{"compound": "Bi3TiAl2O9", "space_group": "P4/mmm", "system": "at 8 GPa", "method": "DFT-LDA", "volume [Å³/atom]": 10.6}
{"compound": "cubic perovskite AlBiO3", "space_group": "Pm-3m", "system": "at 2.5 GPa", "method": "AM05", "mean electron mass [m_e]": 0.19}
{"compound": "SnSi2O6", "space_group": "C222, #21", "system": "biaxial ε_∥ = +1.5%, (001) plane", "method": "GGA-PBEsol", "lattice constant a [Å]": 5.319, "lattice constant b [Å]": 9.686, "lattice constant c [Å]": 5.762, "density [g/cm³]": 3.030, "mean distance to the nearest neighbour [Å]": 1.664, "shortest distance from O to its first shell of neighbours [Å]": 1.630}
{"compound": "MgAu2SiS4", "space_group": "Pmn21", "method": "GGA-PBE", "calculated smallest direct gap [eV]": 1.864}
{"compound": "BiInO2Se", "space_group": "P2/m", "system": "at 10 GPa", "method": "GGA-PBE", "density of states within about 0.2 eV of the Fermi level [states/eV per atom]": 0.272}
{"compound": "Cu2ZnZrS4", "space_group": "I-42m", "method": "optB88-vdW", "remark": "doubtful", "mean electron mass [m_e]": 0.73}
{"compound": "Cs4As3Cl3", "space_group": "Cm, #8", "system": "biaxial ε_∥ = -1%, (001) plane", "method": "GGA-PBEsol", "volume [Å³/atom]": 39.7}
{"compound": "GaAl2As3", "space_group": "Imm2, #44", "method": "GGA-PBEsol", "density [g/cm³]": 4.219, "mean distance to the nearest neighbour [Å]": 2.456, "lattice constant a [Å]": 4.014, "lattice constant b [Å]": 12.04, "lattice constant c [Å]": 5.674, "mean distance from the Al site to its 4 nearest neighbours [Å]": 2.459}
{"compound": "Ga3InTe2Se2", "space_group": "P3m1, #156", "method": "r2SCAN+rVV10", "mean electron mass [m_e]": 0.11}
{"compound": "Ti2N2ClBr", "space_group": "Pmm2, #25", "method": "optB88-vdW", "energy of formation [eV/atom]": -1.79}
{"compound": "ordered Si0.5Sn0.5", "space_group": "P3m1, #156", "method": "r2SCAN meta-GGA", "calculated band gap [eV]": 0.00}
{"compound": "InGaBi2O6", "space_group": "P-6m2, #187", "method": "GGA-PBEsol", "hole mass (harmonic mean over directions) [m_e]": 1.317}
{"compound": "Al2Co2Ti3", "space_group": "C2/m, #12", "system": "biaxial ε_∥ = +0.75%, (001) plane", "method": "GGA-PBE", "density of states within about 0.2 eV of the Fermi level [states/eV per atom]": 0.885}
{"compound": "Zn4TeSe2S", "space_group": "P-42m, #111", "method": "PW91", "elastic constant C13 [GPa]": 41.94, "elastic constant C33 [GPa]": 73.98, "elastic constant C44 [GPa]": 31.25, "Poisson's ratio (Hill average)": 0.303, "longitudinal speed of sound in a polycrystal [km/s]": 4.164, "transverse speed of sound in a polycrystal [km/s]": 2.212}
{"compound": "cubic Li3Bi", "space_group": "Fm-3m", "method": "GW (G0W0@PBE)", "calculated band gap [eV]": 0.87, "observed": "band gap 0.7 eV (thermal gap)"}
{"compound": "Al2Ti", "space_group": "Cmmm, #65", "system": "uniaxial strain ∥ [010]: -2%", "method": "GGA-PBE", "volume [Å³/atom]": 15.8, "observed": "unstrained Al2Ti (Cmmm): volume 16.09 Å³/atom (diffraction)"}